C11b NbSi2 (I4/mmm); PET-OMat-S (machine-learned potential); volume per atom 15 Å³/atom [experiment: NbSi2 (P6222): volume 14.60 Å³/atom (diffraction)]
LaPbAlNbO6 (F-43m, #216); r2SCAN; volume per atom 12 Å³/atom
Cu2Te (Fm-3m); SevenNet-l3i5 (machine-learned potential); volume per atom 19 Å³/atom
Sr2TiSnO6 (P4/mmm); SCAN; volume per atom 13 Å³/atom